Computed values

Task: estimate the HSE06 result for ordered In<sub>0.5</sub>Ga<sub>0.5</sub>P<sub>0.75</sub>As<sub>0.25</sub> (R3m).
Answer: calculated band gap 1.03 eV

Q: What does PBE+D3(BJ) give for t-Se?
A: The calculated band gap is 0.45 eV.
As measured, Se (P3221) has a band gap of 1.74 eV.

Task: estimate the PBE+D3 result for ordered Ga<sub>0.75</sub>Al<sub>0.25</sub>P (P3m1).
Answer: calculated band gap 1.41 eV

Task: estimate the GW (G₀W₀@PBE) result for rorisite (CaFCl) (P4/nmm) (at 2.5 GPa).
Answer: calculated band gap 8.91 eV

Q: What does LDA give for ZnN4H8Br2 (C2/m) (+2% biaxial strain in the (001) plane, other dimensions held)?
A: The calculated band gap is 4.16 eV.

Task: estimate the BLYP result for Ru2Ir2Co (R3m).
Answer: calculated band gap 0.00 eV

Q: What does HSE06 give for half-Heusler TiPtSn (+3% biaxial strain in the (001) plane)?
A: The calculated band gap is 1.12 eV.

Q: What does PBE give for ordered Cd<sub>0.5</sub>Zn<sub>0.5</sub>Se<sub>0.5</sub>Te<sub>0.5</sub> (P3m1) (+0.75% biaxial strain in the (11-20) plane)?
A: The calculated band gap is 0.58 eV.

Q: What does PBEsol give for SnGe5N8 (Pm)?
A: The calculated band gap is 1.57 eV.

Task: estimate the PBEsol result for PdNiGe<sub>2</sub> (Pmn2<sub>1</sub>) (+1% uniaxial strain along [100]).
Answer: calculated band gap 0.00 eV

Task: estimate the HSE06@PBE result for alpha-quartz SiO<sub>2</sub> (-1% biaxial strain in the (0001) plane).
Answer: calculated band gap 7.75 eV
In the lab, unstrained SiO2 (hexagonal, P3121) shows a band gap of 8.9 eV (direct).

Q: What does HSE06@PBE give for 2H-MoTe<sub>2</sub> (P6<sub>3</sub>/mmc) (-2% biaxial strain in the (0001) plane)?
A: The calculated band gap is 1.10 eV.
In the lab, unstrained MoTe2 (2H, P63/mmc) shows a band gap of 1.0 eV.

Task: estimate the HSE06 result for orthorhombic perovskite lanthanum chromite (ferromagnetic configuration).
Answer: calculated band gap 3.60 eV
Experiment gives LaCrO3 (orthorhombic, Pnma) an optical gap of 3.4 eV (optical measurement).

Task: estimate the PBE result for spinel Sn<sub>3</sub>N<sub>4</sub>.
Answer: calculated band gap 0.24 eV
In the lab, it shows a band gap of 1.55 eV (γ, spinel).

Q: What does HSE06@PBE give for alpha-LiAlO2 (R-3m) (+1% biaxial strain in the (11-20) plane, other dimensions held)?
A: The calculated band gap is 8.48 eV.

Task: estimate the PBEsol result for CaHfAl<sub>5</sub>Sb<sub>5</sub> (Cm) (+1% biaxial strain in the (010) plane).
Answer: calculated band gap 0.00 eV

Task: estimate the B3LYP result for HgO (P6<sub>3</sub>mc) (remark: doubtful: the k-mesh, or the interpolation on it, may be too coarse).
Answer: calculated band gap 0.47 eV
Measurements on HgO (Pnma) find a band gap of 2.19 eV (powder, photoconductivity).

Q: What does r2SCAN give for Ag<sub>2</sub>CuSn (P3m1) (at 2.5 GPa)?
A: The calculated band gap is 0.00 eV.

Task: estimate the TPSS result for KScNb<sub>2</sub>O<sub>6</sub> (P4/mmm) (at 20 GPa).
Answer: calculated band gap 0.00 eV

Q: What does PBEsol give for rhombohedral Sb (-1% uniaxial strain along [11-20])?
A: The calculated band gap is 0.00 eV.
As measured, unstrained Sb (amorphous) has a band gap of 0.1 eV.

Q: What does PBEsol give for HgF<sub>2</sub> (Fm-3m)?
A: The calculated band gap is 0.80 eV.

Q: What does r2SCAN give for WMoN2 (Pnnm)?
A: The calculated band gap is 0.00 eV.

Q: What does PBE give for Ba2ZrTiO6 (P4/mmm) (+1.6% uniaxial strain along [001])?
A: The calculated band gap is 1.81 eV.
Experiment gives unstrained Ba2ZrTiO6 (alloy, Pm-3m) a band gap of 3.3 eV (diffuse reflectance).

Task: estimate the PBE0@PBE result for GaAl2P3 (C222).
Answer: calculated band gap 2.91 eV